DFT results

LAK run on ordered Cd0.625Zn0.375Te in Cm, no. 8 finished: computed minimum direct band gap = 1.344 eV
PBE run on Te2MoO9 in P-3m1, at 3 GPa (remark: doubtful: the gap is so narrow that the bands may be crossed or inverted) finished: computed minimum direct band gap = 0.419 eV
LAK run on ordered In0.5Ga0.5N in Pmc21, no. 26, [010] axis strained uniaxially by +1.5% finished: computed minimum direct band gap = 1.158 eV; vs measured: In0.5Ga0.5N (alloy, wurtzite, P63mc): band gap 1.75 eV (film, 295 K, optical absorption)
PBE0@PBE run on Cd3ZnSn2O8 in Pm, no. 6 finished: computed minimum direct band gap = 2.844 eV
PBE+D3(BJ) run on cuprite-type Ag2O, ε_biax = -1% in the (001) plane (remark: doubtful: the gap is so narrow that the bands may be crossed or inverted) finished: computed minimum direct band gap = 0.025 eV; vs measured: unstrained Ag2O (Pn-3m): band gap 1.2 eV
HSEsol run on monoclinic In2Ge2O7, uniaxial strain ∥ [001]: +2.4%, transverse dimensions constant finished: computed minimum direct band gap = 3.499 eV; vs measured: unstrained In2Ge2O7 (C2/m): band gap 4.43 eV
GW (G0W0 from PBE) run on tetragonal perovskite PbTiO3 finished: computed minimum direct band gap = 3.999 eV
GW (G0W0 from PBE) run on ordered In0.25Al0.75As in P-43m, no. 215, [001] axis strained uniaxially by +2.25% finished: computed minimum direct band gap = 1.750 eV
PBE+D3(BJ) run on ordered In0.5Ga0.5S in P-6m2, no. 187 finished: computed minimum direct band gap = 1.048 eV
PBE0@PBE run on Li2CaSiO4 in I-42m, no. 121 finished: computed minimum direct band gap = 8.484 eV
GFN1-xTB (tight binding) run on SnSi5C6 in R3, no. 146, ε_biax = -0.8% in the (0001) plane finished: computed minimum direct band gap = 2.861 eV
HSE06@PBE run on PbSrZrSnO6 in P4/mmm, no. 123 finished: computed minimum direct band gap = 4.021 eV
LDA run on GeSi2N4 in P21/m, +0.8% biaxial strain in the (001) plane finished: computed minimum direct band gap = 3.635 eV
PBEsol run on Sn2ZrPtS4Se4, 2D form, +3% in-plane uniaxial strain perpendicular to the shortest lattice vector finished: computed minimum direct band gap = 0.539 eV
rSCAN run on SnPbSSe in R3m, no. 160 finished: computed minimum direct band gap = 0.241 eV
GW (G0W0 from PBE) run on CdZnSSe in Pmm2, no. 25, ε_biax = +1.6% in the (001) plane finished: computed minimum direct band gap = 1.623 eV; vs measured: Cd0.5Zn0.5S0.5Se0.5 (wurtzite, P63mc): band gap 2.43 eV (film, 300 K, optical transmission)
PBEsol+D3 run on ordered ZnSe0.25Te0.75 in R3m, no. 160, uniaxial strain ∥ [0001]: +1.5%, transverse dimensions constant finished: computed minimum direct band gap = 0.629 eV
HSE06@PBE run on Hf2ZrS2Se4, 2D form finished: computed minimum direct band gap = 1.659 eV
HSE06@PBE run on RbAgGeF6 in P3m1 finished: computed minimum direct band gap = 5.082 eV
WC run on Sr2PbZrO6 in P4/mmm finished: computed minimum direct band gap = 1.266 eV
SCAN run on Al2PAs in Cm finished: computed minimum direct band gap = 2.046 eV
HSE06@PBE run on Sb2Se2Te in R-3m finished: computed minimum direct band gap = 0.447 eV
PBE0 run on Cs2PtBr6 in Fm-3m, no. 225, with the lattice vectors of Cs2PtCl6 finished: computed minimum direct band gap = 2.821 eV; vs measured: unstrained Cs2PtBr6 (Fm-3m): optical gap 1.88 eV (powder)
PBE run on wurtzite CdSe in P63mc, no. 186, [0001] axis strained uniaxially by +3% finished: computed minimum direct band gap = 0.563 eV; vs measured: unstrained CdSe (P63mc): band gap 1.74 eV (300 K)